AlMn2LaMg (space group F222) | HSE06 (remark: doubtful) | mean atomic volume 24 Å³/atom
ZrTa2C3 (space group P4/nmm) | r2SCAN+SOC | mean atomic volume 12 Å³/atom
Zr2HfGeO8 (space group C2/m) | PET-OMAD-S (machine-learned potential) | mean atomic volume 12 Å³/atom
IrRuSrSi2 (space group I-4m2) | PBEsol | mean atomic volume 18 Å³/atom
Co3GdB2 (space group P6/mmm) | PBEsol | mean atomic volume 11 Å³/atom [measured: volume = 11.15 Å³/atom (diffraction)]
OsKF6 (space group R-3) | HSE06 | mean atomic volume 16 Å³/atom [measured: volume = 15.14 Å³/atom (diffraction)]
SiC (space group Pnnm) | LDA | mean atomic volume 11 Å³/atom [measured: SiC (R3m): volume = 10.36 Å³/atom (diffraction)]
MoHf2N3 (space group Immm) | r2SCAN | mean atomic volume 11 Å³/atom